Calculations on lanthanum tantalate (LaTaO4) in P2/c with PBEsol yield a mean distance from the La site to its 8 nearest neighbours of 2.490 Å.

With PBE, we obtain for Co4CdMgO6 in P3m1 (+0.75% (0001) biaxial strain) a lattice constant a of 3.318 Å, a lattice constant c of 16.05 Å, a density of 5.086 g/cm³, a mean distance to the nearest neighbour of 1.989 Å, a shortest distance from Cd to its first shell of neighbours of 2.195 Å and a longest distance from Cd to its first shell of neighbours of 2.262 Å.

With optB88-vdW, we obtain for rock-salt lead(II) sulfide a bulk modulus of 57 GPa. Measurements on it find a bulk modulus of 52.9 GPa.

With PBE, we obtain for VScSi2 in Pmc21 (uniaxial [001] strain of +4.5%) a theoretical band gap of 0.00 eV.